{"compound": "SrZrxHf1−xO3 (x = 0.25)", "space_group": "Pnma", "system": "random substitutional alloy", "method": "r²SCAN", "volume per atom [Å³/atom]": 13.7}
{"compound": "ScP2Se6", "space_group": "R3", "method": "r2SCAN+rVV10", "volume per atom [Å³/atom]": 25.9}
{"compound": "Mo0.125W0.875O3", "space_group": "P21/c", "system": "random alloy", "method": "r²SCAN", "volume per atom [Å³/atom]": 13.4}
{"compound": "HfGeSe", "space_group": "P4/nmm", "experiment": "volume = 18.61 Å³/atom (diffraction)", "method": "r²SCAN", "volume per atom [Å³/atom]": 18.8}